Q: What does r2SCAN meta-GGA give for L21 TiFe2Ga (+0.75% biaxial strain in the (001) plane) (remark: doubtful)?
A: The density is 7.142 g/cm³, the mean distance to the nearest neighbour is 2.590 Å, the shortest distance from Ti to its first shell of neighbours is 2.590 Å, the longest distance from Ti to its first shell of neighbours is 2.590 Å and the strain normal to the (001) plane is 5.345 %.

Q: What does DFT-LDA give for C14H8Se2 in P21/c, monoclinic (-1% biaxial strain in the (100) plane)?
A: The hole mass (harmonic mean over directions) is 3.925 m_e.

Task: estimate the r2SCAN+D3(BJ) result for ZrP2O6H2 in P-3m1, trigonal (on the lattice of ZrP2O6F2).
Answer: mean distance to the nearest neighbour 1.524 Å and mean distance from the H site to its first shell of neighbours 1.392 Å

Task: estimate the WC result for LuNiGa5 intermetallic in P4/mmm, tetragonal (+4.5% biaxial strain in the (001) plane).
Answer: density of states within about 0.2 eV of the Fermi level 0.398 states/eV per atom

Q: What does EAM (force field) give for Ta3PdPt2 intermetallic in P4/mmm, tetragonal (remark: doubtful: it relaxed to a cell whose proportions differ from the given one's by over 8%)?
A: The elastic constant C11 is 341.4 GPa, the elastic constant C12 is 76.97 GPa, the elastic constant C13 is 141.9 GPa, the elastic constant C33 is 244.9 GPa and the elastic constant C44 is 42.62 GPa.

Q: What does DFT (PBEsol) give for Co2Ni2Cu intermetallic in R3m, rhombohedral?
A: The formation energy is 0.04 eV/atom.

Task: estimate the HISS+SOC result for ordered GaP0.5Sb0.5 in P3m1, trigonal (P3m1 order with 12% unlike pairs) (remark: doubtful: it includes the strain energy of another functional's geometry).
Answer: energy relative to the P3m1 order with 25% unlike pairs -4.010 meV/atom

Task: estimate the MEAM (force field) result for PdCu4 in P42/m (+2.4% biaxial strain in the (001) plane).
Answer: volume 12.1 Å³/atom
In experiments on unstrained PdCu4 (P42/m), the volume is 12.44 Å³/atom (diffraction).

Task: estimate the PET-MAD-S 1.6 (machine-learned potential) result for In4Al2N3As3 in P3m1, trigonal.
Answer: formation energy -0.13 eV/atom

Task: estimate the DFT (PBEsol) result for WCrSe6 in P4/nmm.
Answer: density of states within about 0.4 eV of the Fermi level 0.805 states/eV per atom, spin polarisation near the Fermi level 36.91 % and largest spin moment on one atom 1.190 μB

Q: What does PET-OMat-S (machine-learned potential) give for Zr3ScPt4Pd8 in I4/mmm?
A: The bulk modulus is 177 GPa.

Task: estimate the DFT-LDA result for Co2Se (cobalt selenide) in Cmcm, orthorhombic (on the lattice of Co2Te).
Answer: computed band gap 0.00 eV

Task: estimate the MACE-MPA-0 (machine-learned potential) result for PuSi2 in P6/mmm (remark: not the ground state).
Answer: lowest optical phonon at the zone centre (negative if imaginary) 101.1 cm⁻¹

Q: What does r2SCAN meta-GGA give for Au2AgSn4 intermetallic in R-3m, rhombohedral?
A: The lattice constant a is 4.548 Å, the lattice constant c is 28.14 Å, the density is 9.652 g/cm³ and the mean distance to the nearest neighbour is 2.826 Å.

Q: What does DFT (PBEsol) give for TiAgBr6 in P-1?
A: The formation energy is -0.91 eV/atom.

Task: estimate the r2SCAN meta-GGA result for Lu2Ni8ZnAu intermetallic in P-4m2, tetragonal (on the lattice of Sc2Ni8ZnAu).
Answer: mean distance to the nearest neighbour 2.491 Å and mean distance from the Lu site to its 16 nearest neighbours 2.822 Å